DFT results

Calculations on tetragonal Ti$_6$TaZn$_3$Ga$_{18}$ intermetallic [P4mm, No. 99] with OFR2 yield a mean atomic volume of 15.0 Å^3/atom. With r2SCAN, we obtain for Sc2Ge2O7 [Fd-3m] a r2SCAN electronic dielectric constant of 4.40. Calculations on Li4CaMg2Ge2N6 [P-1] with an estimate of Ce³⁺'s light (PBEsol ΔSCF and a learned potential's force constants, scaled to measurement) yield an estimated Ce³⁺ 5d–4f photoluminescence (PL) energy of 1.89 eV. With r2SCAN+rVV10, we obtain for distorted perovskite strontium hafnium sulfide an enthalpy of formation of -2.12 eV per atom. Calculations on monoclinic Cu$_3$ScO$_6$ (copper scandium oxide) [C2/m, No. 12] with r2SCAN+U+rVV10 yield a magnetization M of 0.00 Bohr magnetons per atom. Calculations on rhombohedral YAg$_2$SnTe$_4$ (yttrium silver tin telluride) [R-3m, No. 166] with r2SCAN yield an enthalpy of formation of -0.61 eV per atom. Calculations on trigonal BaCa$_3$Mg$_8$N$_8$ (barium calcium magnesium nitride) [P-3m1, No. 164] with r2SCAN+U ΔSCF, scaled to measurement yield an estimated energy of the first Ce³⁺ 4f–5d absorption band of 1.90 eV. With r2SCAN, we obtain for rhombohedral rubidium beryllium borate fluoride (RbBe$_2$(BO$_3$)F$_2$) [R32, No. 155] an enthalpy of formation of -3.04 eV per atom. Calculations on the (210) face of orthorhombic YIrAl intermetallic [Pnma, No. 62] with r2SCAN yield a surface energy per unit area of 1.41 J/m². Calculations on the (11-26) face of rhombohedral Sc$_2$TaS$_6$ (scandium tantalum sulfide) [R-3, No. 148] with vdW-DF-cx yield a surface energy per unit area of 0.45 J/m². Calculations on monoclinic Zr$_4$LaSr$_3$AsO$_{11}$ [P2$_1$, No. 4] with r2SCAN yield a mean atomic volume of 15.3 Å^3/atom. Calculations on trigonal IrKSeS [P-3m1, No. 164] with r2SCAN yield a modulus of elasticity in shear of 40 GPa and a Young's modulus E of 100 GPa.